CsMnCl3·2H2O (Pcca): theory against experiment

Density
- calculated, r²SCAN+U: 2.89 g/cm³
- expt.: 2.84 g/cm³ (293 K, flotation)
- expt.: 2.89 g/cm³ (X-ray density)

Volume
- calculated, r²SCAN+U: 17.28 Å³/atom
- expt.: 17.04 Å³/atom (293 K, diffraction)